Q: What does hybrid DFT (HSE06) give for AgF2H (R-3m) (-1% biaxial strain in the (0001) plane)?
A: The theoretical band gap is 3.51 eV.

Task: estimate the BEEF-vdW result for Co4Ag (I4/m).
Answer: density of states within about 0.2 eV of the Fermi level 0.956 states/eV per atom, spin polarisation near the Fermi level -69.70 % and largest spin moment on one atom 1.668 μB

Task: estimate the DFT (r2SCAN) result for C14 Co2Nb.
Answer: volume 13.0 Å³ per atom
Measurements on Co2Nb (Fd-3m) find a volume of 12.95 Å³/atom (diffraction).

Task: estimate the G0W0+BSE result for Na5HCl4 (I4/mmm).
Answer: binding energy of the lowest direct exciton 1.478 eV, energy of the lowest bright exciton 5.955 eV and refractive index at 589 nm with excitons 1.657